DFT results

Within SCAN, ScS (scandium monosulphide) (space group P6_3/mmc, #194) is found to have a density of states N(E) averaged over approximately EF ± 0.2 eV of 0.542 states/eV per atom and an average electron speed at the Fermi level of 4.335 10⁵ m/s. Within PBEsol, Ti3Mo3Ge2Si (space group P-62m, #189) (uniaxially strained by +1% along [0001]) is found to have a density of states N(E) averaged over approximately EF ± 0.2 eV of 0.867 states/eV per atom, a strain energy per atom of 0.996 meV atom⁻¹ and a uniaxial normal stress (compression negative) of 2.012 GPa. Within r²SCAN-L, delta-AuSn (space group P63/mmc) is found to have a density of states N(E) averaged over approximately EF ± 0.2 eV of 0.327 states/eV per atom and an average electron speed at the Fermi level of 11.42 10⁵ m/s. Within WC, Y2Ir2In intermetallic (space group Immm, #71) is found to have a density of states N(E) averaged over approximately EF ± 0.2 eV of 0.686 states/eV per atom. Within optB88-vdW, TiRuPt intermetallic (space group P6_3/mmc, #194) is found to have a density of states N(E) averaged over approximately EF ± 0.2 eV of 0.639 states/eV per atom. Within r²SCAN, LaZr3 intermetallic (space group Cmmm, #65) is found to have a density of states N(E) averaged over approximately EF ± 0.2 eV of 1.344 states/eV per atom, an average electron speed at the Fermi level of 3.732 10⁵ m/s, a free-carrier plasma energy averaged over all directions of 5.033 eV and a mean ρ0 × λ over crystal directions of 8.708 10⁻¹⁶ Ω m². Measurements on LaH2 (Fm-3m) find a plasma energy of 3.88 eV (film, ellipsometry). Within PBEsol, fluorite-type lanthanum dihydride (+1% equibiaxial strain in (110)) is found to have a density of states N(E) averaged over approximately EF ± 0.2 eV of 0.323 states/eV per atom, an average electron speed at the Fermi level of 5.012 10⁵ m/s, a free-carrier plasma energy averaged over all directions of 3.897 eV, a mean ρ0 × λ over crystal directions of 16.95 10⁻¹⁶ Ω m², a strain energy per atom of 1.236 meV atom⁻¹ and a mean in-plane stress (negative in compression) of 1.329 GPa. V2Pt3Zn intermetallic (space group P4/mmm, #123) (uniaxially strained by -0.75% along [001]) was studied in LDA, where its density of states N(E) averaged over approximately EF ± 0.2 eV equals 0.590 states/eV per atom, its strain energy per atom equals 0.754 meV atom⁻¹ and its uniaxial normal stress (compression negative) equals -2.117 GPa. Sn2Si3 (space group R3m) (on the lattice of Ge2Si3) was studied in SOGGA11, where its density of states N(E) averaged over approximately EF ± 0.2 eV equals 0.132 states/eV per atom. Within WC, Hf4CN (space group I-4m2, #119) is found to have a density of states N(E) averaged over approximately EF ± 0.2 eV of 0.397 states/eV per atom. PdNiGa intermetallic (space group P4/nmm, #129) was studied in r²SCAN, where its density of states N(E) averaged over approximately EF ± 0.2 eV equals 0.493 states/eV per atom, its free-carrier plasma energy averaged over all directions equals 5.310 eV, its Drude plasma frequency for light polarized in the basal plane equals 5.460 eV, its free-carrier plasma energy in the c direction equals 4.997 eV, its mean ρ0 × λ over crystal directions equals 9.823 10⁻¹⁶ Ω m² and its resistivity–mean free path product in the basal plane equals 9.375 10⁻¹⁶ Ω m². the manganese copper phosphide MnCuP4 (space group P2/m, #10) was studied in PBEsol+SOC, where its density of states N(E) averaged over approximately EF ± 0.2 eV equals 0.369 states/eV per atom. the scandium indium oxide Sc6In2O (space group Fm-3m, #225) was studied in r²SCAN, where its density of states N(E) averaged over approximately EF ± 0.2 eV equals 1.097 states/eV per atom. Within r²SCAN, the titanium molybdenum silicide Ti3Mo3Si4 (space group Amm2, #38) is found to have a density of states N(E) averaged over approximately EF ± 0.2 eV of 0.672 states/eV per atom. Al2Ga2NAs3 (space group Pmm2, #25) was studied in PBEsol, where its density of states N(E) averaged over approximately EF ± 0.2 eV equals 0.036 states/eV per atom. VNbCSn (space group P-6m2, #187) was studied in PBEsol, where its density of states N(E) averaged over approximately EF ± 0.2 eV equals 0.577 states/eV per atom, its GH equals 90.60 GPa, its Hill-averaged Young's modulus equals 231.4 GPa, its C11 equals 282.4 GPa, its C12 equals 108.8 GPa and its C13 equals 124.7 GPa. TiIr7 intermetallic (space group Fm-3m, #225) (+2% equibiaxial strain in (001)) was studied in optB86b-vdW, where its density of states N(E) averaged over approximately EF ± 0.2 eV equals 0.682 states/eV per atom, its strain energy per atom equals 19.75 meV atom⁻¹ and its mean in-plane stress (negative in compression) equals 10.73 GPa. La4Hf intermetallic (space group R-3m, #166) (pressure: 2 GPa) was studied in LDA, where its density of states N(E) averaged over approximately EF ± 0.2 eV equals 1.480 states/eV per atom. NiAuSn2 intermetallic (space group P-3m1, #164) was studied in AM05, where its density of states N(E) averaged over approximately EF ± 0.2 eV equals 0.449 states/eV per atom and its average electron speed at the Fermi level equals 7.350 10⁵ m/s. Within r²SCAN, Ta7Mo intermetallic (space group Cmmm, #65) is found to have a density of states N(E) averaged over approximately EF ± 0.2 eV of 1.144 states/eV per atom. Within TPSS, the molybdenum aluminum silicide Mo6AlSi (space group Pm-3, #200) is found to have a density of states N(E) averaged over approximately EF ± 0.2 eV of 0.501 states/eV per atom. Within r²SCAN, ZnSiAs2 (zinc silicon diarsenide) (space group R3m, #160) (pressure: 3 GPa) is found to have a density of states N(E) averaged over approximately EF ± 0.2 eV of 0.098 states/eV per atom. Within HSE06, A15 trivanadium silicide (space group Pm-3n, #223) (uniaxially strained by +0.8% along [111]) is found to have a density of states N(E) averaged over approximately EF ± 0.2 eV of 1.065 states/eV per atom, a strain energy per atom of 0.649 meV atom⁻¹ and a uniaxial normal stress (compression negative) of 1.587 GPa. Within MS-PBEl, PdGeSe4 (space group P2/m, #10) is found to have a density of states N(E) averaged over approximately EF ± 0.2 eV of 0.102 states/eV per atom.